Calculated properties

Sc5NiSi4 (space group #63); r2SCAN meta-GGA; maximum local moment m_max 0.08 Bohr magnetons; saturation magnetisation μ_0M_s 0.04 T; spin polarization ratio at the Fermi energy (absolute value) 8 %; FM stabilisation energy against the most favourable competing order 1 meV per magnetic atom
TlAg2EuTe4 (space group #99); r2SCAN+rVV10 (remark: the magnetic order is undecided); maximum local moment m_max 6.82 Bohr magnetons; saturation magnetisation μ_0M_s 0.35 T; spin polarization ratio at the Fermi energy (absolute value) 81 %; FM stabilisation energy against the most favourable competing order 1 meV per magnetic atom
CaFeO3 (space group #204); DFT (PBEsol); maximum local moment m_max 2.44 Bohr magnetons; saturation magnetisation μ_0M_s 0.73 T; spin polarization ratio at the Fermi energy (absolute value) 24 %; FM stabilisation energy against the most favourable competing order 18 meV per magnetic atom; vs measured: CaFeO3 (Pnma): ordered moment 3.5 μB (for Fe, the larger of two Fe moments, in a spiral model, at 15 K, by neutron diffraction, on a powder)
Mg2TcO4 (space group #74); HSE06 hybrid DFT; maximum local moment m_max 1.73 Bohr magnetons; saturation magnetisation μ_0M_s 0.00 T
Co3Fe6Ga3O16 (space group #6); r2SCAN+U; maximum local moment m_max 3.97 Bohr magnetons; saturation magnetisation μ_0M_s 0.32 T; FM stabilisation energy against the most favourable competing order -149 meV per magnetic atom
TlMn2FeSe4 (space group #3); r2SCAN meta-GGA; maximum local moment m_max 4.07 Bohr magnetons; saturation magnetisation μ_0M_s 0.25 T; FM stabilisation energy against the most favourable competing order -471.5 meV per magnetic atom
Ba7Mo2Tc4O21 (space group #166); r2SCAN+U; maximum local moment m_max 1.54 Bohr magnetons; saturation magnetisation μ_0M_s 0.00 T; FM stabilisation energy against the most favourable competing order -339.4 meV per magnetic atom
Mn3GaAs2 (space group #63); r2SCAN meta-GGA (remark: the magnetic order is undecided); maximum local moment m_max 3.43 Bohr magnetons; saturation magnetisation μ_0M_s 0.00 T; spin polarization ratio at the Fermi energy (absolute value) 0.0 %; FM stabilisation energy against the most favourable competing order -3.5 meV per magnetic atom